* Cu3Ni6Co2 (#166): DFT-r2SCAN (remark: the magnetic order is undecided) largest atomic moment 2.00 μB, magnetisation 0.71 T, size of the spin polarisation at Fermi level 58 %, lead of parallel spins over the best other order 0.0 meV per magnetic atom
* C36 Laves phase Co2Ti: DFT-r2SCAN density 7.37 g/cm³, energy above competing phases 50 meV/atom, cohesive energy 4.93 eV/atom, states at Fermi level 0.93 per eV per atom
* V2ScO4 (#141): DFT-r2SCAN magnetic moment 0.00 μB/atom
* double perovskite OsNiCa2O6: r2SCANh computed least direct gap 0.74 eV, density 6.28 g/cm³, energy above competing phases -30 meV/atom [experiment: band gap = 0.33 eV (polycrystal, transport gap from activated four-probe dc conductivity)]
* MgLi2GeTe4 (#82): DFT-r2SCAN formation energy -0.73 eV/atom
* BaGe2 (#62): HSE06 with spin-orbit coupling computed band gap 1.04 eV [experiment: band gap = 1.0 eV (orthorhombic)]
* WRb2S4 (#62): DFT-HSE06 computed least direct gap 2.76 eV
* SnK2Te4 (#14): HSEsol volume 39.1 Å³/atom
* CaHoV2O6 (Pc): DFT-HSE06 (remark: 4f levels left out) computed band gap 2.00 eV
* ordered Cd0.2Zn0.8Se0.8S0.2 (#44), (152) surface: DFT-r2SCAN surface energy 0.43 J/m2
* V5Ge3B (#193): DFT-r2SCAN density 7.01 g/cm³, energy above competing phases 9 meV/atom, cohesive energy 5.08 eV/atom, states at Fermi level 0.46 per eV per atom
* PtAg2 (P-3m1): DFT-r2SCAN bulk modulus 154 GPa
* GaLaTe2 (#166): r2SCAN+rVV10 magnetic moment 0.00 μB/atom
* Mo2K2O7 (#2): G0W0 from r2SCAN, before the exciton computed band gap by G0W0, before the exciton 5.88 eV
* InSiS3 (P1): DFT-r2SCAN shear modulus 14 GPa, Young's modulus 35 GPa
* Heusler Ni2LiGe, (110) surface, without spin polarization: DFT-r2SCAN surface energy 1.18 J/m2